compound, symmetry, functional, result, experimental value
SrAgF6, P-1, HSE06, largest absolute integrated magnetization in any Ag atomic sphere 0.38 μ_B; largest absolute integrated magnetization in any F atomic sphere 0.23 μ_B, -
La2Y, P-3m1, r²SCAN, ratio of absorption cross-section to particle volume for a small sphere suspended in water at wavelengths of 400 to 700 nm 16 μm²/μm³; ratio of absorption cross-section to particle volume for a small sphere suspended in water at wavelengths of 700 to 1350 nm 4.4 μm²/μm³, -
cubic perovskite rubidium trichloromanganate, -, r2SCAN+U, average Bader volume of Rb 28.1 Å³; average Bader volume of Mn 11.2 Å³; average Bader volume of Cl 30.4 Å³, -
Na6Au7Cd16, Fm-3m, r²SCAN, cell volume per atom 21.9 A^3/atom, "volume = 21.63 Å³/atom (293 K, diffraction)"